First-principles data

- BeCdSeTe [Pmm2]: DFT (PBE) volume 25.8 Å³ per atom
- antifluorite K$_{2}$Te: GLLB-SC electron effective mass 0.37 electron masses
- rock-salt TaC [#225], under an applied pressure of 12 GPa: r2SCAN meta-GGA volume 10.7 Å³ per atom; vs lab value: TaC (Fm-3m) at ambient pressure: volume = 11.04 Å³/atom (diffraction)
- ordered Sr$_{0.25}$Ca$_{0.75}$S [#221]: PET-OMAD-S (machine-learned potential) transverse speed of sound in a polycrystal 3.565 km/s, elastic Debye temperature 410.3 K
- Pb$_{3}$BaF$_{8}$ [#221]: HSE06 hybrid DFT (remark: doubtful: it includes the strain energy of another functional's geometry) energy of mixing from PbF2 and BaF2 in the Fm-3m structure 5.731 meV/atom
- body-centered cubic Au: EAM (force field) volume 17.3 Å³ per atom; vs lab value: Au (Fm-3m): volume = 16.96 Å³/atom (diffraction)
- magnesite (MgCO3) [R-3c], +0.8% biaxial strain in the (10-10) plane: PET-MAD-S 1.6 (machine-learned potential) mean lattice thermal conductivity at 300 K 14.80 W/(m K), lattice thermal conductivity across the c axis at 300 K 14.76 W/(m K), lattice thermal conductivity along the c axis at 300 K 14.87 W/(m K), mean lattice thermal conductivity at 300 K with a single isotope of each element 15.15 W/(m K); vs lab value: MgCO3 (R-3c): thermal conductivity = 7.95 W/(m K) (polycrystal, 99% dense, 308 K, measured on a machined disk); unstrained MgCO3 (R-3c): thermal conductivity = 7.32 W/(m K) (polycrystal, 99% dense, 308 K, steady state); unstrained MgCO3 (magnesite, R-3c): thermal conductivity = 5.83 W/(m K)
- PtCs$_{2}$C$_{2}$ [#164]: DFT (PBE) volume 30.2 Å³ per atom; vs lab value: volume = 28.71 Å³/atom (diffraction)
- Al$_{2}$Ni [#164]: DFT (PBE) (remark: doubtful) mean Fermi velocity 5.700 10⁵ m/s
- zinc-blende ZnSe [#216], under an applied pressure of 0.5 GPa: DFT (PBEsol) electron effective mass 0.09 electron masses; vs lab value: ZnSe (F-43m) at ambient pressure: electron mass = 0.14 m_e (298 K)
- Hf2TiC2N [P3m1]: DFT (PBEsol) phonon-limited resistivity at 300 K 14.5 μΩ cm
- α-Zr [#194], [11$\bar{2}$0] axis strained uniaxially by +2.4%: MEAM (force field) energy relative to the unstrained cell 4.177 meV/atom, uniaxial stress, positive in tension 2.366 GPa
- CsCl-type AlCo, +0.75% (111) biaxial strain: DFT-LDA volume 11.0 Å³ per atom
- GaSc$_{2}$YN$_{4}$ [#65]: DFT (PBEsol) volume 11.6 Å³ per atom
- rock-salt VC: vdW-DF-cx (remark: without LO-TO splitting) highest zone-center phonon 569 cm⁻¹
- antifluorite K2Se [Fm-3m], at 1 GPa: DFT (PBEsol) lattice constant a 7.459 Å, density 2.515 g/cm³, mean distance to the nearest neighbour 3.230 Å, shortest distance from K to its first shell of neighbours 3.230 Å, longest distance from K to its first shell of neighbours 3.230 Å, change in volume -4.877 %; vs lab value: K2Se (antifluorite, Fm-3m) at ambient pressure: a = 7.692 Å; K2Se (cubic, Fm-3m) at ambient pressure: density = 2.29 g/cm³ (298 K)